First-principles data

Crystal  Symmetry  Case  expt.  Functional  Remark  Result
full-Heusler Co₂FeSi  -  (110) surface plane, film thickness 7.9 Å  -  DFT (PBE)  -  workfunction 4.83 eV
half-Heusler ScAuSn  F-43m  (110) surface, 11.3 Å film  -  HSE06 hybrid DFT  -  workfunction 4.11 eV
monoclinic HfVO₄  P2₁/c  (001) surface plane, film thickness 10.2 Å  -  DFT (PBEsol)  -  workfunction 4.23 eV
orthorhombic PdAg₂  Immm  (001) surface plane, film thickness 13.0 Å  -  PET-MAD-S 1.6 (machine-learned potential)  -  surface energy per unit area 1.18 J m⁻²
trigonal PbSiGe₂  P3m1  -  -  DFT (PBEsol)  doubtful  density of states within about 0.4 eV of the Fermi energy 0.133 states/eV per atom
monoclinic InGaAlPAs₂  Pm  -  -  DFT (PBEsol)  -  Ga–neighbour distance averaged over the 4 closest atoms 2.443 Å; In–neighbour distance averaged over the 4 closest atoms 2.570 Å
rhombohedral ordered K₀.₅Na₀.₅SbO₃  R3  -  -  DFT (PBE)  doubtful: it includes the strain energy of another functional's geometry  energy of mixing ΔE_mix (reference states: NaSbO₃ and KSbO₃, both in space group R3̄) 13.94 meV/atom
tetragonal WCu  P4/nmm  (100) surface plane, film thickness 9.5 Å  -  DFT (PBEsol)  -  workfunction 4.11 eV
SnGeSe2  Cmc21  -  -  SCAN  doubtful: it includes the strain energy of another functional's geometry  enthalpy of formation -0.24 eV/atom
WSeTe  P63mc  As substituting for Se, 1 in 8  -  SevenNet-0+D3(BJ) (machine-learned potential)  -  energy of substitution 0.81 eV
WMo2S4Se2  -  sheet  -  PBE+rVV10L  -  ionization potential (IP) 5.62 eV
orthorhombic BaTa₂O₆  Pbam  -  -  SevenNet-l3i5 (machine-learned potential)  -  average volume per atom 14.3 Å^3/atom
CuPt-ordered GaP₀.₅As₀.₅  -  (112̄0) surface plane, film thickness 11.8 Å  -  DFT (PBEsol)  -  ionization potential (IP) 5.09 eV
wurtzite CdSe  P63mc  I substituting for Se, 25% I  -  DFT (PBEsol)  doubtful  net spin magnetization integrated over the cell 0.009 μ_B; largest on-site spin moment 0.002 μ_B
monoclinic TiSnS₂Se₂  Cm  free-standing 2D crystal, 2-layer-thick film  -  DFT (PBE)  -  total density of states (TDOS) at EF 0.198 states/eV per atom
monoclinic ordered Ga₀.₅Al₀.₅N  Cm  (010) surface plane, film thickness 4.8 Å  -  revPBE+D3  doubtful: it includes the strain energy of another functional's geometry  surface energy per unit area 2.48 J m⁻²
tetragonal WSi₂  I4/mmm  (001) surface plane, film thickness 15.7 Å  WSi2 (I4/mmm): work function = 4.7 eV (300 K)  r2SCAN meta-GGA  -  workfunction 4.61 eV
monoclinic ordered Ge₀.₅Si₀.₅O₂  P2₁  neutral V_O (site 3 of 4), calculated in a cell of 24 atoms  -  HSE06@PBE  -  calculated widest band gap in the vicinity of the Fermi level 5.443 eV; calculated occupied-unoccupied gap 5.443 eV
rhombohedral CsGeCl3  R3m  (11-20) surface, 11.6 Å film  -  HSE06@PBE  -  calculated band gap 3.63 eV
Bi2TeSe2  C2/m  sheet, 2 layers  -  HSE06 hybrid DFT  -  CBM depth below vacuum 4.68 eV
orthorhombic TiVO₄  Cmmm  (100) surface plane, film thickness 12.8 Å  -  DFT (PBEsol)  doubtful: it includes the strain energy of another functional's geometry  surface energy per unit area 0.49 J m⁻²
hcp Rh  P63/mmc  -  Rh (Fm-3m): volume = 13.75 Å³/atom (diffraction)  DFT (PBE)  -  average volume per atom 14.1 Å^3/atom
rhombohedral GeTiO₃  R3̄  -  -  DFT-LDA  doubtful: it includes the strain energy of another functional's geometry  enthalpy of formation -2.55 eV/atom
hexagonal ordered W₀.₅Mo₀.₅N  P6₃/mmc  neutral V_W, +0.75% biaxial strain in the (0001) plane of the ordered structure, 32-atom supercell, referenced to the pure elements  -  AM05  doubtful: it includes the strain energy of another functional's geometry  formation energy E_f -0.19 eV